Simulation summary

compound & symmetry & system & method & volume [Å³/atom] & experimental value \\
\hline
AlP2Ti & P-4m2, #115 & - & SevenNet-l3i5 (machine-learned potential) & 21.6 & - \\
AlBBaF2O3 & P-62c, #190 & - & GGA-PBEsol & 11.9 & AlBBaF2O3 (P63/m): volume = 12.12 Å³/atom (diffraction) \\
Mo7Ti & P2/m, #10 & - & r²SCAN & 15.7 & - \\
BN2Sc & P-3m1, #164 & - & GGA-PBEsol & 8.2 & - \\
ZrWN2 & R-3m & at 10 GPa & GGA-PBE & 10.7 & - \\
Y4HfZrO10 & Amm2 & - & GGA-PBE & 15.8 & - \\
GeHfN4Si & Pm, #6 & - & GGA-PBE & 13.4 & - \\
BaO6PbSn2 & Amm2, #38 & +3% biaxial strain in the (001) plane & GGA-PBE & 15.1 & - \\